Computed values

With RPBE, we obtain for c-HfO₂ an electron effective mass of 0.85 m_e.
In the lab, Si (Fd-3m) shows an electron mass of 0.26 mₑ (a conductivity mass). Calculations on hexagonal diamond Si (P6₃/mmc, #194) with optB86b-vdW yield an electron effective mass of 0.28 m_e.
With GLLB-SC, we obtain for ZrSiC2 (P63mc) an electron effective mass of 0.53 m_e.
Calculations on Rb6BiAs (P4/mmm) (at 6 GPa) with PBE+D3(BJ) yield an electron effective mass of 0.16 m_e.